Crystal & Space group & System & Functional & Remark & Result & lab value \\
\hline
CrTiSiN & R3m & - & PET-OMat-S (machine-learned potential) & - & bulk modulus 161 GPa & - \\
InGa3AlSb5 & Cm & - & GAM & doubtful: it includes the strain energy of another functional's geometry & formation energy 0.0 eV/atom & - \\
Y₂CoIr₂Rh & C2/m & - & MACE-MPA-0 (machine-learned potential) & - & transverse speed of sound in a polycrystal 2.223 km/s; elastic Debye temperature 285.8 K & - \\
Pt₅Pd₃ & P4/mmm & neutral Pd vacancy (V_Pd) (site 2 of 2), platinum-rich, 32 atoms/cell & r2SCAN+SOC & doubtful: it includes the strain energy of another functional's geometry & formation energy 1.0 eV & - \\
wurtzite ZnO & P63mc & Te substituting for O, 1 in 24 & PBEsol & - & computed widest gap near the Fermi level 0.424 eV; computed gap between filled and empty levels 0.424 eV & undoped ZnO (P63mc): band gap = 3.4 eV \\
chalcopyrite cadmium germanium phosphide & I4̄2d & - & r2SCAN & - & computed band gap 1.2 eV & band gap = 1.8 eV (0 K) \\
Au₅CuBi₄ & - & (110)-cut slab, ~12 Å thick, outermost Bi replaced by P & N12 & - & density of states within about 0.2 eV of the Fermi level 0.392 states/eV per atom & - \\
MgAg3In3 & R-3 & - & PET-OMAD-S (machine-learned potential) & - & volume 22 Å³/atom & - \\
PbTi₃O₇ & P2₁/m & Sb incorporated on the Ti sublattice (Sb_Ti) (site 3 of 3), 1 out of 12 & LDA & - & net spin moment of the cell 0.963 μB; largest spin moment on one atom 0.154 μB & - \\
BaMo₃Se₃ & P6₃/m & (101̄0) facet, 7.7 Å thick film & r2SCAN & - & density of states within about 0.2 eV of the Fermi level 0.309 states/eV per atom & - \\
SrRu₂IrGa₄ & R3̄m & Mn incorporated on the Ir sublattice (Mn_Ir), 1 out of 4 & HSE12s & - & density of states within about 0.4 eV of the Fermi level 0.393 states/eV per atom; spin polarisation near the Fermi level -4.03 %; largest spin moment on one atom 4.279 μB & - \\
Mg₄BC & P3m1 & - & r2SCAN & - & volume 15 Å³/atom & - \\
Cd₃InAlO₆ & R3m & - & PBE0-1/3 & - & computed widest gap near the Fermi level 2.921 eV; computed gap between filled and empty levels 2.921 eV & - \\
CuAl2-type iron distannide & - & Na incorporated on the Fe sublattice (Na_Fe), 1 out of 8 & PET-OMat-S (machine-learned potential) & not the ground state & substitution energy 1.2 eV & - \\
LiAgAl₂S₄ & I4̄ & - & r2SCAN & - & elastic constant C33 74.62 GPa; elastic constant C44 33.14 GPa; Poisson's ratio (Hill average) 0.323; longitudinal speed of sound in a polycrystal 5.452 km/s; transverse speed of sound in a polycrystal 2.791 km/s; elastic Debye temperature 339.9 K & - \\
HfPd₂Si₂ & I4/mmm & (100) facet, 3.9 Å thick film & HSE06 & doubtful: it includes the strain energy of another functional's geometry & surface energy 1.6 J/m2 & - \\